DFT results

Task: estimate the HSE result for L10 VRh (shear strain of +2.25% between the [110] and [001] directions).
Answer: calculated E$_{gap}$ 0.00 eV

Q: What does r2SCAN+D3(BJ) give for N [P63/mmc] (-2% biaxial strain in the (0001) plane) (remark: doubtful: two programs disagree under rev-vdW-DF2)?
A: The volume is 19.5 Å³/atom.

Q: What does GGA-PBEsol give for InGa$_3$As$_2$Bi$_2$ [Pmm2, no. 25]?
A: The density of states within about 0.2 eV of the Fermi energy is 0.066 states/eV per atom.

Task: estimate the M06-SX result for MgAg2ZrSe4 [I-4].
Answer: calculated E$_{gap}$ 3.01 eV

Q: What does rVV10 give for hexagonal Sb$_2$Te (+3% uniaxial deformation along [11-20], cell otherwise fixed)?
A: The calculated E$_{gap}$ is 0.00 eV.

Task: estimate the GGA-PBEsol result for Sr$_2$Au$_3$Ag$_4$ [Fmmm, no. 69] (-1.5% [001] uniaxial strain).
Answer: density of states within about 0.2 eV of the Fermi energy 0.331 states/eV per atom, strain energy per atom 1.479 meV/atom and uniaxial stress σ (positive in tension) -1.594 GPa

Q: What does SevenNet-0 (machine-learned potential) give for IrSbP [P2$_1$/c, no. 14] (under biaxial strain of +1.6% in the (001) plane)?
A: The strain energy per atom is 4.272 meV/atom and the mean in-plane stress σ$_∥$ (positive = tensile) is 2.239 GPa.

Q: What does r²SCAN give for Gd$_4$BiSbO$_4$ [P4/mmm, no. 123]?
A: The elastic modulus C$_{13}$ is 36.58 GPa, the elastic modulus C$_{33}$ is 115.8 GPa, the elastic modulus C$_{44}$ is 23.76 GPa, the maximum spin magnetic moment on a single atom is 6.915 μ_B, the Hill-averaged Poisson ratio is 0.296 and the longitudinal sound speed in the polycrystalline material is 3.809 km/s.

Q: What does OFR2 give for TiCu$_7$ [P-6m2, no. 187] (remark: doubtful: it includes the strain energy of another functional's geometry)?
A: The formation energy from the elements is 0.04 eV atom⁻¹.

Task: estimate the r²SCAN result for LaOsAl$_4$ [Pmma, no. 51] (under biaxial strain of +2.4% in the (010) plane).
Answer: volume 20.0 Å³/atom

Q: What does HSE06+D3 give for C$_8$H$_4$N$_2$S$_2$ [P2$_1$/c, no. 14] (under 3 GPa) (remark: doubtful)?
A: The m$_e$* is 4.16 mₑ.

Task: estimate the rev-vdW-DF2 result for W$_3$S$_2$Se$_4$ [P3m1, no. 156].
Answer: m$_e$* 0.43 mₑ

Q: What does MACE-MPA-0 (machine-learned potential) give for copper(I) aluminate (CuAlO$_2$) [I-42d, no. 122] (remark: without LO-TO splitting)?
A: The highest optical phonon frequency at Γ is 749 cm^-1.
When CuAlO2 (delafossite 3R, R-3m) is measured, the highest zone-centre phonon is 773 cm⁻¹ (powder, 300 K, Raman spectroscopy).

Task: estimate the MACE-MPA-0 (machine-learned potential) result for Pt$_3$AgCu$_2$Al$_2$ [Pmmm, no. 47].
Answer: bulk modulus B 173 GPa

Task: estimate the r²SCAN result for Hf$_2$TaWCr$_8$ [P-4m2, no. 115].
Answer: calculated E$_{gap}$ 0.00 eV

Q: What does M06 give for ZnCu2GeS4 [Ama2, #40] (-3% (001) biaxial strain) (remark: doubtful: the result may owe much to the strain of another method's geometry)?
A: The absorption edge at α = 10 μm⁻¹ is 2.948 eV, the reflectivity at 589 nm is 22.66 %, the 589 nm refractive index is 2.817, the extinction coefficient at 589 nm is 0.001, the 193 nm refractive index is 2.732 and the extinction coefficient at 193 nm is 1.231.
When unstrained ZnCu2GeS4 (I-4) is measured, the refractive index is 2.65 (at 886 nm, variable-angle spectroscopic ellipsometry).

Q: What does MGGAC give for Mn2Zn2N [P4/mmm]?
A: The density of states within about 0.2 eV of the Fermi energy is 0.603 states/eV per atom, the DOS spin polarization near E$_F$ is -49.69 % and the maximum spin magnetic moment on a single atom is 3.936 μ_B.

Task: estimate the HSE result for cubic perovskite BaNbO3 [Pm-3m] (at 6 GPa).
Answer: calculated E$_{gap}$ 0.00 eV

Q: What does PET-MAD-S 1.6 (machine-learned potential) give for TaNb$_3$As$_2$Bi$_2$ [Cm, no. 8]?
A: The volume is 20.1 Å³/atom.

Q: What does PBEsol+SOC give for TaCr$_3$S$_8$ [R-3m, no. 166] (magnetic configuration: parallel)?
A: The density of states within about 0.4 eV of the Fermi energy is 0.528 states/eV per atom, the maximum spin magnetic moment on a single atom is 2.350 μ_B and the largest orbital moment magnitude on any atom is 0.026 μ_B.

Q: What does GGA-PBEsol give for TiW$_2$CrN$_4$ [P3m1, no. 156] (under biaxial strain of -3.6% in the (0001) plane)?
A: The volume is 8.9 Å³/atom.

Q: What does r²SCAN give for HfIr$_6$Sn [P4/mmm, no. 123]?
A: The formation energy from the elements is -0.46 eV atom⁻¹.

Q: What does r²SCAN give for Cu4BeZnGe2Se6Te2 [Pm] (+1.6% biaxial strain in the (001) plane)?
A: The volume is 22.8 Å³/atom.

Q: What does PET-OMat-S (machine-learned potential) give for MnCo [Pm-3m]?
A: The volume is 11.6 Å³/atom.

Q: What does GFN1-xTB (tight binding) give for In$_2$PAs [Pm, no. 6] (+2.4% equibiaxial strain in (001), other strain components zero)?
A: The strain energy per atom is 12.63 meV/atom and the mean in-plane stress σ$_∥$ (positive = tensile) is 2.935 GPa.

Task: estimate the r²SCAN result for Zr$_2$TiSe$_3$Te$_3$ [P3m1, no. 156].
Answer: calculated E$_{gap}$ 0.00 eV

Q: What does r2SCAN+rVV10 give for Pt$_2$AuSn$_4$ [R-3m, no. 166]?
A: The density of states within about 0.2 eV of the Fermi energy is 0.304 states/eV per atom.

Task: estimate the r²SCAN result for VW3O8 [Immm] (-2.4% uniaxial strain along [001]).
Answer: volume 10.9 Å³/atom

Q: What does HSE give for RhNiSi$_3$Ge [P2/m, no. 10] (remark: doubtful: it includes the strain energy of another functional's geometry)?
A: The total energy with respect to the Pm-ordered phase is 15.75 meV/atom.

Task: estimate the MS1 result for MgHg$_5$SeTe$_5$ [P3m1, no. 156] (-2.25% [1-100] uniaxial strain).
Answer: strain energy per atom 2.149 meV/atom and uniaxial stress σ (positive in tension) -0.941 GPa

Task: estimate the PET-OMat-S+D3(BJ) (machine-learned potential) result for Sb$_2$Ga$_3$As$_5$ [Imm2, no. 44].
Answer: minimum optical phonon frequency ω$_{min}$ at the Γ point (imaginary modes negative) 29.13 cm^-1

Task: estimate the MACE-MPA-0 (machine-learned potential) result for Mn$_2$Fe$_2$Ni$_3$ [Imm2, no. 44].
Answer: minimum optical phonon frequency ω$_{min}$ at the Γ point (imaginary modes negative) 78.00 cm^-1